Calculated properties

DFT-r2SCAN predicts that Ba<sub>2</sub>Sr<sub>2</sub>CaO<sub>5</sub> (space group Cm) has a highest zone-centre vibration of the computed cell of 365.3 cm⁻¹.

MACE-MPA-0 (machine-learned potential) predicts that BaPdSn<sub>2</sub> (space group R-3m) has an elastic constant C44 of 24.56 GPa, a Poisson's ratio (Hill average) of 0.296, a longitudinal speed of sound in a polycrystal of 3.102 km/s, a transverse speed of sound in a polycrystal of 1.669 km/s and an elastic Debye temperature of 180.5 K.

SevenNet-0 (machine-learned potential) predicts that NbPb<sub>2</sub>CGe<sub>2</sub> (space group I-4m2) has a volume of 25 Å³/atom.

DFT-r2SCAN gives post-perovskite MgGeO<sub>3</sub> (space group Cmcm) (remark: without LO-TO splitting) a highest zone-center phonon of 754 cm-1. In the lab, MgGeO3 (R-3) shows a highest zone-centre phonon of 719 cm⁻¹ (powder, 293 K, Raman spectroscopy).

DFT-r2SCAN predicts that AgGa<sub>2</sub>SbSe<sub>2</sub> (space group I-4m2) has a mean lattice thermal conductivity at 300 K of 1.955 W/(m K), a lattice thermal conductivity across the c axis at 300 K of 2.444 W/(m K) and a mean lattice thermal conductivity at 300 K with a single isotope of each element of 1.973 W/(m K).

DFT-PBEsol gives Ga<sub>3</sub>In<sub>2</sub>P<sub>4</sub>Sb (space group Cm) a volume of 24 Å³/atom.

SCAN+rVV10 gives S2 Se2 V1 W1 (space group #8) (constrained to the MoWS₂Se₂ lattice) a density of states within about 0.2 eV of the Fermi level of 0.463 states/eV per atom.

r2SCAN+rVV10+SOC gives ordered InSe<sub>0.25</sub>S<sub>0.75</sub> (space group Cm) a volume of 27 Å³/atom.

r2SCAN+rVV10 predicts that CaGe<sub>2</sub>AsP (space group P2/m) has a formation energy of -0.5 eV/atom.

DFT-PBEsol predicts that RbBr2 (space group C2/m) (remark: without LO-TO splitting) has a highest zone-center phonon of 227 cm-1.

DFT-r2SCAN gives InGaBP<sub>3</sub> (space group P3m1) a formation energy of -0.1 eV/atom.

r2SCAN0 gives B3 ZnO (+1.6% (110) biaxial strain) a calculated smallest direct gap of 3.286 eV. Experimentally, unstrained ZnO (zinc blende, F-43m) has a band gap of 3.27 eV.

DFT-HSE06 predicts that MgCd2Hg2Te5 (space group R3m) (-1% biaxial strain in the (0001) plane) has a calculated band gap of 0.9 eV.

DFT (LDA) gives Cs2SnCl4I2 (space group I4/mmm) an electron effective mass of 0.27 m_e.

PET-MAD-S 1.6+D3(BJ) (machine-learned potential) predicts that Cs<sub>2</sub>AlF<sub>5</sub> (space group P4/mmm) has an elastic constant C44 of 20.76 GPa, a Poisson's ratio (Hill average) of 0.266, a longitudinal speed of sound in a polycrystal of 3.790 km/s, a transverse speed of sound in a polycrystal of 2.140 km/s and an elastic Debye temperature of 259.5 K.

DFT-HSE06 gives PdPtNi2GeSi (space group P4mm) (-0.8% uniaxial strain along [110]) a volume of 13 Å³/atom.